Sr<sub>2</sub>HfSnO<sub>6</sub> (space group I4/m, No. 87), (100) face, 5.7 Å thick film / GGA-PBEsol / surface energy 1.14 J/m2
BiSbSeTe<sub>2</sub> (space group R3m, No. 160), 2D form, 2-layer stack / optB88-vdW / calculated band gap 0.40 eV
Nb2SC MAX phase (space group P63/mmc) / GGA-PBEsol / lattice constant a 3.267 Å / lattice constant c 11.56 Å; vs observed: a = 3.297, c = 11.547 Å (300 K, powder XRD)
CaMnFeAs<sub>2</sub> (space group I-4m2, No. 119) / GGA-PBEsol / net magnetic moment 0.50 μB/atom
NbMoN<sub>2</sub> (space group P-6m2, No. 187), neutral missing Mo atom, periodic cell with 36 atoms / GGA-PBE / mean outward shift of the defect site's first shell of neighbours 0.103 Å / largest shift of a host atom 0.114 Å
β-silver(I) selenide, (100) face, 6.7 Å thick film / revPBE / ionization energy 5.12 eV
Th<sub>2</sub>SiGe (space group Pmc2<sub>1</sub>, No. 26), (010) face, 11.7 Å thick film / r²SCAN / density of states within about 0.2 eV of the Fermi level 0.839 states/eV per atom
tetragonal SiS2 (space group I-42d), (110) surface, 13.6 Å film / GGA-PBE / ionization energy 6.73 eV
ThFe<sub>2</sub>CSi (space group Cmcm, No. 63), (100) face, 5.8 Å thick film / r2SCAN+rVV10 (remark: doubtful: it includes the strain energy of another functional's geometry) / surface energy 2.53 J/m2
cassiterite (stannic oxide), (100) face, 4.8 Å thick film / GGA-PBE / surface energy 1.07 J/m2
AgInTe2 (space group Fdd2) / HSE06@PBE / calculated band gap 0.87 eV; vs observed: AgInTe2 (I-42d): band gap = 1.0 eV
ordered InTe0.25Se0.25S0.5 (space group P3m1, trigonal), phosphorus on the selenium site, (0001) biaxial strain ε∥ = -1.5% (ordered-cell indexing), 1 of 4 sublattice sites / PBE+D3(BJ) (remark: doubtful: the moment doesn't fit the electron count, so bands are partly filled on this k-mesh) / calculated widest gap near the Fermi level 0.325 eV / calculated gap between filled and empty levels 0.000 eV
3C-silicon carbide (space group F-43m, No. 216), Si-site B, sublattice concentration 1/27 / GGA-PBE / lattice constant a 4.362 Å / mean distance from the doped site to its 4 nearest neighbours 1.766 Å / change in volume per atom -1.202 %
face-centered cubic platinum, (110) face, 4.2 Å thick film / DFT-LDA (remark: doubtful: it includes the strain energy of another functional's geometry) / surface energy 2.63 J/m2; vs observed: Pt (Fm-3m): mean surface energy = 2.28 J/m² (at the melting point)
In<sub>3</sub>NPSb (space group P3m1, No. 156) / GGA-PBEsol / density of states within about 0.4 eV of the Fermi level 0.214 states/eV per atom
SnSi<sub>3</sub> (space group P3m1, No. 156), (11-20) face, H-terminated 4.0 Å slab / GGA-PBEsol / electron affinity 2.82 eV